Simulation summary

Compound, Space group, System, Method, Work function φ [eV], measured
TiTa5Re4(110) surface, P4/mmm, -, r2SCAN, 4.72, -
MgPt2Be2, P4/mbm, (100) surface, r2SCAN, 3.47, -
MgAl3, P4/mmm, (110) surface, r2SCAN, 3.96, -
Sr4ONH2(01-12) surface, R-3m, -, r2SCAN+rVV10, 2.83, -
Ni4Be5Si2(01-14) surface, P-3m1, NSP calculation, PBEsol, 5.12, -
ScHf2N3(130) surface, Immm, -, PBEsol, 2.18, -
alpha-zirconium(11-23) surface, P6_3/mmc, -, r2SCAN+D4, 3.29, Zr (P63/mmc): work function = 4.05 eV (thermionic)
Tm3As2S3(110) surface, I4/mmm, -, r2SCAN+rVV10, 3.40, -
Hf3TiN4, R-3m, (01-15) surface, r2SCAN, 3.03, -
TiAl4, I4/m, (101) surface, r2SCAN, 4.42, -
LiThSb2(112) surface, P4/nmm, -, r2SCAN+rVV10, 3.68, -
2H-tantalum disulfide(0001) surface, P6_3/mmc, -, r2SCAN+rVV10, 6.12, TaS2 (P63/mmc): work function = 5.6 eV